Calculated properties

tetragonal Ti₃Ca₄O₁₀ (I4/mmm)
functional: TPSSh
calculated smallest valence-to-conduction band gap at the same k-point: 3.293 eV

SrLaPSe (R3m)
functional: HSE06
calculated smallest valence-to-conduction band gap at the same k-point: 1.883 eV
orientationally averaged effective hole mass (harmonic average): 0.618 mₑ

CdPb4SSe4 (I4/m), on the lattice of MgPb4SSe4
functional: rSCAN
calculated smallest valence-to-conduction band gap at the same k-point: 1.163 eV

monoclinic C₂H₈N₄O₃ (P2₁/c)
functional: r2SCAN+D3(BJ)
calculated smallest valence-to-conduction band gap at the same k-point: 5.915 eV

TiNBr (R-3m), -0.75% biaxial strain in the (0001) plane
functional: HSE12
calculated smallest valence-to-conduction band gap at the same k-point: 2.625 eV

C6I2N4S2 (P21/c), at 6 GPa
functional: r2SCAN+SOC
calculated smallest valence-to-conduction band gap at the same k-point: 0.576 eV

rhombohedral AlY₃Te₆ (R3̄), 4 GPa
functional: HSE06
calculated smallest valence-to-conduction band gap at the same k-point: 1.596 eV

tetragonal NbZnAgO₄ (I4̄)
functional: MS-B86bl
calculated smallest valence-to-conduction band gap at the same k-point: 2.854 eV

trigonal Hg₃SSe₂ (P3m1)
functional: CAM-B3LYP
calculated smallest valence-to-conduction band gap at the same k-point: 2.236 eV

Cs2Rb2HgSb2 (R-3m)
functional: r2SCAN
calculated smallest valence-to-conduction band gap at the same k-point: 1.196 eV

C6Cl2N2S4 (P21/c), +2.4% biaxial strain in the (001) plane
functional: rVV10
calculated smallest valence-to-conduction band gap at the same k-point: 0.863 eV

tetragonal barium titanium oxide
functional: DD-RSH-CAM
calculated smallest valence-to-conduction band gap at the same k-point: 4.869 eV
experimental value: smallest direct gap = 3.05 eV (tetragonal, single crystal, 298 K, from k^2 extrapolation, optical absorption edge)

triclinic GaLiCl₃Br (P1)
functional: HSE06
calculated smallest valence-to-conduction band gap at the same k-point: 5.800 eV

cubic Ga₆Sr₄O₁₂S (I4̄3m)
functional: HSE06
calculated smallest valence-to-conduction band gap at the same k-point: 3.841 eV

cubic YNaRbCsCl₆ (F4̄3m)
functional: GW (G0W0 from PBE)
calculated smallest valence-to-conduction band gap at the same k-point: 7.689 eV

orthorhombic SnGa₂MgN₄ (Pmm2), uniaxial strain ∥ [010]: -3.6%, transverse dimensions constant
functional: GLLB-SC
calculated smallest valence-to-conduction band gap at the same k-point: 1.993 eV

CdZnGe2As4 (I-4), +0.8% uniaxial strain along [001]
functional: r2SCAN
calculated smallest valence-to-conduction band gap at the same k-point: 0.303 eV

rhombohedral YbTlO₂ (R3̄m)
functional: r2SCAN
remark: 4f levels left out
calculated smallest valence-to-conduction band gap at the same k-point: 1.768 eV

Ruddlesden-Popper Zr₃Ba₄S₁₀ (I4/mmm)
functional: PBE0
calculated smallest valence-to-conduction band gap at the same k-point: 2.227 eV

cubic SnGe₅N₈ (F4̄3m)
functional: GLLB-SC
calculated smallest valence-to-conduction band gap at the same k-point: 3.125 eV

trigonal GaInN₂ (P3m1)
functional: GW (G0W0 from PBE)
calculated smallest valence-to-conduction band gap at the same k-point: 0.745 eV
experimental value: In0.5Ga0.5N (alloy, wurtzite, P63mc): band gap = 1.75 eV (film, 295 K, optical absorption)

hexagonal SiHBr₃ (P6₃)
functional: revM06
calculated smallest valence-to-conduction band gap at the same k-point: 7.739 eV

C8H26Al2N4 (P-1), at 1.5 GPa
functional: revM06
calculated smallest valence-to-conduction band gap at the same k-point: 6.973 eV

trigonal Al₆Te₂Se₃S (P3m1), +2% equibiaxial strain in (0001), other strain components zero
functional: HSEsol
calculated smallest valence-to-conduction band gap at the same k-point: 2.073 eV

monoclinic Bi₃SbS₃ (P2₁/m), under biaxial strain of +1% in the (100) plane
functional: revM06
calculated smallest valence-to-conduction band gap at the same k-point: 2.319 eV

monoclinic C₂₀H₈S₂ (P2₁/c), 3 GPa
functional: DD-r2SCANH
calculated smallest valence-to-conduction band gap at the same k-point: 2.957 eV

chalcopyrite zinc tin antimonide, under biaxial strain of -3% in the (110) plane
functional: HSEsol+SOC
calculated smallest valence-to-conduction band gap at the same k-point: 0.380 eV
strain energy: 18.76 meV/atom
mean in-plane normal stress in the tension-positive convention: -3.322 GPa
experimental value: unstrained ZnSnSb2 (chalcopyrite, I-42d): band gap = 0.4 eV (298 K)

monoclinic AlRbP (C2/m)
functional: PBEsol
calculated smallest valence-to-conduction band gap at the same k-point: 1.091 eV

monoclinic Cu₂MgSiSSe₃ (Cm), under biaxial strain of -1.6% in the (001) plane
functional: HSE06
calculated smallest valence-to-conduction band gap at the same k-point: 2.266 eV
orientationally averaged effective hole mass (harmonic average): 0.506 mₑ
strain energy: 2.795 meV/atom
mean in-plane normal stress in the tension-positive convention: -1.330 GPa

C17H15NO4 (P1), at 4.5 GPa
functional: HSE06+D3
calculated smallest valence-to-conduction band gap at the same k-point: 3.268 eV

β-SnWO₄
functional: HSE06
calculated smallest valence-to-conduction band gap at the same k-point: 4.595 eV
experimental value: band gap = 2.6 eV (β, cubic)

monoclinic Ga₃In₅P₄As₄ (Cm), under biaxial strain of +1.5% in the (010) plane
functional: r2SCAN+D3(BJ)
calculated smallest valence-to-conduction band gap at the same k-point: 0.419 eV